DFT results

GGA-PBE gives Ti2B5 (C2/m, No. 12) a volume of 8.3 Å³ per atom.
r²SCAN predicts that PdPtSe2 (Pmmm, No. 47) has a shear modulus of 20 GPa and a Young's modulus of 55 GPa.
r2SCAN linear response, mean field predicts that Sr2FeRhO6 (P4/mmm, No. 123) (transition: Curie) has a mean-field Curie temperature by linear response of 891 K.
r²SCAN predicts that Ba9Pd (P2_1/m, No. 11) has a volume of 59.9 Å³ per atom.
r2SCAN+U gives Sr3Cr2O8 (C2/c) a volume of 13.9 Å³ per atom. Experiment gives Sr3Cr2O8 (R-3m) a volume of 13.89 Å³/atom (diffraction).
r²SCAN gives LaMo4C4 (I4/m, No. 87) a bulk modulus of 203 GPa.
r2SCAN+U predicts that Sr2FeO3Cl (I4mm, No. 107) has a largest atomic moment of 3.70 μB, a magnetisation of 0.00 T and a lead of parallel spins over the best other order of -188 meV per magnetic atom. Measurements on Sr2FeO3Cl (P4/nmm) find an ordered moment of 3.929 μB (for Fe, 4 K, neutron powder diffraction).
GGA-PBE predicts that TiVSb (I4/mmm) has a volume of 18.0 Å³ per atom.